Simulation summary

[HSE06] Cd2WMoO8 (space group P2), uniaxially strained by +2.4% along [001], zero transverse strain: computed minimum direct energy gap = 3.900 eV
[HSE03] c-Si: computed minimum direct energy gap = 3.154 eV; vs observed: smallest direct gap = 3.4 eV (300 K)
[GW (G0W0 from PBEsol)] WMoO4 (space group P-6m2), uniaxial [1-100] strain of -0.5%: computed minimum direct energy gap = 2.067 eV
[revPBE] ScInAl4N6 (space group Cm), biaxial ε_∥ = -1.5%, (010) plane: computed minimum direct energy gap = 3.148 eV
[HSE06] Mg4S3Te (space group P3m1): computed minimum direct energy gap = 2.270 eV
[LDA (VWN)] LaLuO2S (space group P3m1), biaxial ε_∥ = +1.5%, (0001) plane: computed minimum direct energy gap = 2.638 eV
[HSE06@PBE] MgCd2ZnO4 (space group Pm), biaxial ε_∥ = -0.8%, (100) plane: computed minimum direct energy gap = 1.982 eV
[r²SCAN] In2GaP3 (space group Imm2), uniaxial [010] strain of +1.6%: computed minimum direct energy gap = 1.268 eV
[PBE0@PBE] W4S7Se (space group Pm), uniaxial [010] strain of +0.5%: computed minimum direct energy gap = 2.585 eV
[PBE+D3(BJ)] HfGeTe4 (space group Cmc21): computed minimum direct energy gap = 0.195 eV
[HSE06] Al2AsSb (space group P-4m2), biaxial ε_∥ = -1%, (001) plane: computed minimum direct energy gap = 1.397 eV
[SCAN] vacancy-ordered double perovskite Cs2SnCl6 (space group Fm-3m): computed minimum direct energy gap = 3.097 eV; vs observed: optical gap = 4.4 eV (cubic vacancy-ordered perovskite, powder, optical absorption)
[B3LYP] Sc2Ge2Te5 (space group P-3m1), biaxial ε_∥ = -1%, (0001) plane: computed minimum direct energy gap = 1.631 eV
[HSE06@PBE] W2SSe3, atomically thin sheet, in-plane uniaxial ε = +0.8%, ⊥ shortest lattice translation: computed minimum direct energy gap = 2.011 eV
[GLLB-SC] Ba2CaWS6 (space group I4/m), biaxial ε_∥ = -1%, (001) plane: computed minimum direct energy gap = 1.053 eV
[HSEsol] zincblende MgTe: computed minimum direct energy gap = 2.995 eV; vs observed: band gap = 3.6 eV